EuNi4Cu [Cmmm] was studied in r²SCAN, where its density ρ equals 8.96 g cm⁻³, its energy above the convex hull of competing phases equals 25 meV per atom, its energy of cohesion equals 4.22 eV atom⁻¹ and its Fermi-level density of states equals 1.46 per eV per atom. Within HSE06+D3, PdTa2S6 [C2/m] is found to have a net magnetization of 0.00 μB/atom. CuMg2Mn3O8 [Cm] was studied in r²SCAN, where its formation energy equals -2.17 eV atom⁻¹. BaPbLaFeO6 [P-1] was studied in r²SCAN+U, where its maximum local magnetic moment equals 3.95 Bohr magnetons, its saturation magnetization equals 0.00 T and its FM stabilisation energy against the most favourable competing order equals -66 meV per magnetic atom. Bi2O2Se [Pnma] was studied in HSE06, where its calculated E_gap equals 2.07 eV. CoF3 [C2/c] was studied in r²SCAN+U fit to orders, Monte Carlo, where its Néel temperature from energy mapping equals 373 K. Measurements on CoF3 (R-3c) find a Néel temperature of 460 K (Mössbauer spectroscopy). Within HSEsol, Sr3AsN [Pnma] is found to have a calculated E_gap of 1.60 eV. Sr2FeTiO6 [C2/m] was studied in r²SCAN, where its calculated direct band gap equals 0.94 eV. OsO3 [P6/mmm] was studied in r²SCAN, where its density ρ equals 7.01 g cm⁻³, its energy above the convex hull of competing phases equals 16 meV per atom, its energy of cohesion equals 5.20 eV atom⁻¹ and its Fermi-level density of states equals 0.40 per eV per atom. CsK2AuO2 [Pnnm] was studied in HSE06, where its calculated direct band gap equals 2.97 eV. Within r²SCAN+rVV10, Lu3YO6 [C2/m] is found to have a volume per atom of 13.0 Å³ per atom. Pt3Tl4Bi2 [I4/mcm] was studied in r²SCAN, where its net magnetization equals 0.00 μB/atom. Within PBE, Cs2HfTe3 [C2/c] is found to have a volume per atom of 46.6 Å³ per atom. Within HSE06, GeSbI2 [P-3m1] is found to have a calculated direct band gap of 0.40 eV. Within r²SCAN, Rb5AuSn4 [I-4] is found to have a volume per atom of 44.1 Å³ per atom. Within PBE, TmCo3B2 [P6/mmm] is found to have a volume per atom of 10.7 Å³ per atom. In experiments on TmCo3B2 (P6/mmm), the volume is 10.85 Å³/atom (diffraction).